Computed values

| formula | symmetry | case | theory | remark | result | expt. |
|---|---|---|---|---|---|---|
| orthorhombic RuIrGe<sub>2</sub> | Pmc2<sub>1</sub>, no. 26 | - | PBEsol+DMFT | - | largest long-lived d-shell local moment in the paramagnetic state 0.034 μ_B; instantaneous d-shell moment (maximum over sites) 1.435 μ_B; quasiparticle mass enhancement 1.068 | - |
| Zr2Ge | I4/mcm | - | hybrid DFT (HSE06) | - | C33 257.0 GPa; C44 112.9 GPa; polycrystalline Poisson's ratio ν (Hill average) 0.200; longitudinal wave velocity of the polycrystalline aggregate 6.053 km s⁻¹; transverse elastic wave velocity in the polycrystal 3.705 km s⁻¹; Debye characteristic temperature from elastic data 449.5 K | - |
| Ir4P4Te3S | R3 | -3% biaxial strain in the (0001) plane | r²SCAN+D3(BJ) | - | atomic volume 16.9 Å^3/atom | - |
| monoclinic Zn<sub>2</sub>MoO<sub>5</sub> | C2, no. 5 | under 6 GPa pressure | DFT (r2SCAN) | - | min. optical phonon freq. at Γ (imag. as negative) 118.1 cm^-1 | - |
| monoclinic La<sub>4</sub>SiSeS<sub>2</sub> | P2/m, no. 10 | - | DFT-PBEsol | - | Debye characteristic temperature from elastic data 298.5 K | - |
| V3Te | Pm-3m | - | DFT (LDA) | - | mean density of states in a window of roughly ±0.2 eV centred on E<sub>F</sub> 1.003 states/eV per atom; average electron speed at the Fermi level 2.810 10⁵ m/s | - |
| tetragonal V<sub>3</sub>ZnCu | I4mm, no. 107 | - | PET-OMat-S (machine-learned potential) | without LO-TO splitting | maximum zone-center phonon frequency (no LO-TO splitting) 299 cm^-1 | - |
| trigonal zinc(II) selenide | P3m1, no. 156 | (0001) in-plane biaxial strain of +3% | vdW-DF-cx | - | atomic volume 24.4 Å^3/atom | unstrained ZnSe (F-43m): volume 22.55 Å³/atom (diffraction) |
| trigonal Ga<sub>5</sub>AlN<sub>4</sub>As<sub>2</sub> | P3m1, no. 156 | - | DFT-PBEsol | - | atomic volume 14.5 Å^3/atom | - |
| tetragonal K<sub>3</sub>In<sub>2</sub>Cl<sub>5</sub> | I4/mmm, no. 139 | - | DFT-PBEsol | - | atomic volume 30.5 Å^3/atom | - |
| Ag2Au | I4/mmm | +2% biaxial strain in the (001) plane | MACE-MPA-0 (machine-learned potential) | without LO-TO splitting | maximum zone-center phonon frequency (no LO-TO splitting) 135 cm^-1 | - |
| rhombohedral Na<sub>2</sub>CaPbCl<sub>6</sub> | R3, no. 146 | - | HSE06+BSE | - | lowest direct exciton binding energy 1.041 eV; E<sub>opt</sub> (first bright exciton) 4.363 eV; refractive index at 589 nm including excitonic effects 1.984 | - |
| trigonal HgCd<sub>2</sub>SSe<sub>2</sub> | P3m1, no. 156 | - | DFT (r2SCAN) | - | min. optical phonon freq. at Γ (imag. as negative) 22.12 cm^-1 | - |
| trigonal MgYCu<sub>2</sub>Ga<sub>2</sub> | P-3m1, no. 164 | - | rev-vdW-DF2 | - | formation energy -0.41 eV/atom | - |
| rhombohedral YInSTe | R3m, no. 160 | - | N12-SX | - | atomic volume 31.1 Å^3/atom | - |
| D0a NbNi<sub>3</sub> | - | (010) in-plane biaxial strain of -0.8% | DFT (r2SCAN) | - | min. optical phonon freq. at Γ (imag. as negative) 146.6 cm^-1 | - |
| orthorhombic AgTaSe<sub>3</sub> | Cmcm, no. 63 | - | DFT-PBEsol | - | compression modulus 83 GPa | - |
| orthorhombic Y<sub>2</sub>Ir<sub>2</sub>In | Immm, no. 71 | (100)-plane biaxial strain: +3%, cell clamped out of plane | DFT (r2SCAN) | - | min. optical phonon freq. at Γ (imag. as negative) 72.23 cm^-1 | - |
| orthorhombic ScTi<sub>2</sub>Nb<sub>3</sub>Mo<sub>3</sub>Ga<sub>3</sub> | Cmm2, no. 35 | - | r²SCAN+SOC | - | atomic volume 16.5 Å^3/atom | - |
| tetragonal CuRh<sub>2</sub>Zn | I-4m2, no. 119 | - | hybrid DFT (HSE06) | - | formation energy -0.19 eV/atom | - |
| orthorhombic La<sub>2</sub>Co<sub>5</sub>PtAl<sub>4</sub> | Cmmm, no. 65 | - | DFT (r2SCAN) | doubtful | Debye characteristic temperature from elastic data 305.2 K | - |
| Ti6PtPd | Pm-3 | - | DFT (LDA) | - | formation energy -0.55 eV/atom | - |
| rhombohedral In<sub>3</sub>Ga<sub>2</sub>P<sub>4</sub>Sb | R3m, no. 160 | (0001) in-plane biaxial strain of +1.6% | optB88-vdW | - | atomic volume 26.5 Å^3/atom | - |
| trigonal CdPb<sub>2</sub>Se<sub>3</sub> | P-3m1, no. 164 | - | hybrid DFT (HSE06) | - | Debye characteristic temperature from elastic data 187.2 K | - |
| rhombohedral CsScSe<sub>2</sub> | R3m, no. 160 | - | DFT-PBEsol | - | shear modulus (VRH average) 24.38 GPa; Young's modulus (Voigt–Reuss–Hill average) 61.33 GPa; C11 70.61 GPa; C12 25.88 GPa; C13 23.69 GPa | - |
| orthorhombic SiS2 | Ibam | - | HSE06+D3 | - | calculated bandgap 4.07 eV | - |
| tetragonal Ti<sub>3</sub>Te<sub>2</sub> | I4/mmm, no. 139 | using the Hf<sub>3</sub>Te<sub>2</sub> cell parameters | optPBE-vdW | without LO-TO splitting | maximum zone-center phonon frequency (no LO-TO splitting) 283 cm^-1 | - |
| orthorhombic Ca<sub>4</sub>MgTe<sub>2</sub>S<sub>3</sub> | Imm2, no. 44 | - | SevenNet-l3i5+D3(BJ) (machine-learned potential) | - | atomic volume 24.9 Å^3/atom | - |
| K2NaLiZn2O4 | Cm | - | hybrid DFT (HSE06) | - | calculated bandgap 3.33 eV | - |
| TaNbCo10 | C2/m | - | SevenNet-l3i5 (machine-learned potential) | - | compression modulus 195 GPa | - |
| tetragonal Rb<sub>2</sub>Cs<sub>2</sub>OBr<sub>2</sub> | I4/mmm, no. 139 | - | DFT-PBEsol | - | shear modulus (VRH average) 5.77 GPa; Young's modulus (Voigt–Reuss–Hill average) 15.20 GPa; C11 28.11 GPa; C12 2.63 GPa; C13 8.24 GPa | - |
| rhombohedral GaNH<sub>2</sub> | R3m, no. 160 | - | HSE06+D3(BJ) | - | calculated bandgap 5.06 eV | - |